| Formula | Space group | System | Theory | Remark | Result | expt. |
|---|---|---|---|---|---|---|
| CdHg4S5 | I-4 | - | Stillinger-Weber (force field) | - | volume 25.1 Å³/atom | - |
| Ga<sub>2</sub>AlN<sub>2</sub>P | Cm, #8 | - | PET-OMAD-S (machine-learned potential) | without LO-TO splitting | top optical phonon 650 cm-1 | - |
| WHfTiO<sub>6</sub> | P1, #1 | - | DFT-PBEsol | - | energy of formation -2.48 eV/atom | - |
| TiVRhGa | F-43m, #216 | - | DFT-HSE06 | - | volume 14.3 Å³/atom | - |
| BaPb<sub>3</sub>O<sub>4</sub> | I4mm, #107 | under uniaxial strain of -0.75% in the [100] direction | SevenNet-0 (machine-learned potential) | - | volume 21.3 Å³/atom | - |
| Mg<sub>2</sub>YAg | F-43m, #216 | - | PET-OMAD-S (machine-learned potential) | - | shear modulus (Hill average) 21.64 GPa; Young's modulus (Hill average) 57.01 GPa; elastic constant C11 66.80 GPa; elastic constant C12 44.52 GPa; elastic constant C44 33.69 GPa; Poisson's ratio (Hill average) 0.317 | - |
| RuNi<sub>2</sub>Si<sub>3</sub> | P4/mmm, #123 | in the RuNi<sub>2</sub>Ga<sub>3</sub> lattice | AM05 | - | density of states within about 0.2 eV of the Fermi level 0.310 states/eV per atom | - |
| rock-salt GeSe | Fm-3m | - | DFT (LDA) | - | volume 21.0 Å³/atom | GeSe (Pnma): volume = 22.57 Å³/atom (diffraction) |